DFT results

hexagonal niobium diboride, ε_[0001] = -0.5%, uniaxial | MACE-MPA-0 (machine-learned potential) | volume per atom 9.5 Å³/atom
CuAu-ordered In₀.₅Ga₀.₅Sb | DFT (PBE) | volume per atom 33.1 Å³/atom
TiNbH4 (space group P4/mmm) | PET-OMAD-S (machine-learned potential) | volume per atom 7.3 Å³/atom
CaAl₂Ga₂ (space group P3̄m1) | r2SCAN meta-GGA | volume per atom 22.4 Å³/atom; vs experimental value: CaAl2Ga2 (I4/mmm): volume = 20.16 Å³/atom (diffraction)